Computed values

1. potassium germanium triiodide (No. 160): DFT (r2SCAN) lattice parameter a 8.284 Å, c 11.26 Å, ρ<sub>calc</sub> 3.667 g/cc, mean distance to the closest neighbouring atom 2.933 Å, average bond length from K to its 12 closest atoms 4.298 Å
2. Hg1 S2 Se2 Zn3 (No. 38), Sb substituting for S (next to 4 Zn), x_Sb = 12.5%: DFT (PBEsol) lattice parameter a 3.965 Å, lattice constant b 7.995 Å, c 11.43 Å, mean dopant-site bond length (CN = 4) 2.580 Å, relative change in volume per atom 2.066 %
3. Al1 N3 Sc2 (No. 139): DFT (LDA) lattice parameter a 3.074 Å, c 12.88 Å, ρ<sub>calc</sub> 4.338 g/cc, mean distance to the closest neighbouring atom 2.080 Å, average bond length from Al to its 6 closest atoms 2.135 Å
4. yttrium platinum bismuth (No. 160), Zn substituting for Pt, 12.5% Zn-doped, under -1.5% (111) epitaxial strain: DFT (PBEsol) lattice parameter a 4.631 Å, c 11.76 Å, mean dopant-site bond length (CN = 8) 2.905 Å, relative change in volume per atom 0.949 %
5. wurtzite InN (P63mc): DFT (PBEsol) lattice parameter a 3.532 Å, c 5.707 Å, ρ<sub>calc</sub> 6.941 g/cc, mean distance to the closest neighbouring atom 2.153 Å, shortest interatomic contact 2.153 Å [experimental value: a = 3.548 Å (wurtzite, 298 K), density 6.88 g/cm³]
6. titanium disulphide (No. 164): PBE+D3(BJ) lattice parameter a 3.357 Å, c 5.518 Å [experimental value: a = 3.4 Å (powder X-ray diffraction)]
7. C2 Ta1 V1 (No. 166): DFT (PBE) lattice parameter a 3.076 Å, c 14.87 Å, ρ<sub>calc</sub> 10.46 g/cc, mean distance to the closest neighbouring atom 2.149 Å, shortest interatomic contact 2.132 Å
8. Ge4Si (C2/m): DFT (PBE) lattice parameter a 20.94 Å, lattice constant b 4.034 Å, c 5.698 Å, ρ<sub>calc</sub> 4.568 g/cc, mean distance to the closest neighbouring atom 2.445 Å, angle between the a and c axes of the conventional cell 105.8 °